DFT results

In the lab, HfN (Fm-3m) shows a band gap of 0 eV (a metal, no gap). At the BLYP level, rocksalt HfN (space group Fm-3m) shows a theoretical band gap of 0.00 eV.
Measurements on InAgO2 (R-3m) find a band gap of 2.1 eV (3-layer polytype, powder, diffuse reflectance). According to mBJ, delafossite InAgO2 (space group R-3m) has a theoretical band gap of 1.35 eV.
Experimentally, KI (Fm-3m) has a band gap of 6.3 eV. According to LDA, B1 KI has a theoretical band gap of 3.87 eV.
At the PW91 level, scandium indium aluminum nitride (ScInAl2N4) (space group P4mm) shows a theoretical band gap of 0.62 eV.
At the PBEsol level, SnGeSi4 (space group I-4m2) (+4.5% equibiaxial strain in (001)) shows a theoretical band gap of 0.00 eV.
Experiment gives NaCl (Fm-3m) at ambient pressure an optical gap of 7.9 eV (lowest absorption peak). According to GW (G₀W₀@PBEsol), rocksalt NaCl (2 GPa) has a theoretical band gap of 8.27 eV.
As measured, unstrained BN (P-6m2) has an optical gap of 6.04 eV (deep-UV cryogenic micro-photoluminescence of the exciton). According to GW (G₀W₀@PBE), BN (space group P-6m2) (-3% equibiaxial strain in (0001)) has a theoretical band gap of 6.20 eV.
In the lab, RbCl (Fm-3m) shows a band gap of 8.5 eV (rock salt, mostly low-temperature values). According to GW (G₀W₀@LDA), rock-salt RbCl (space group Fm-3m) has a theoretical band gap of 7.83 eV.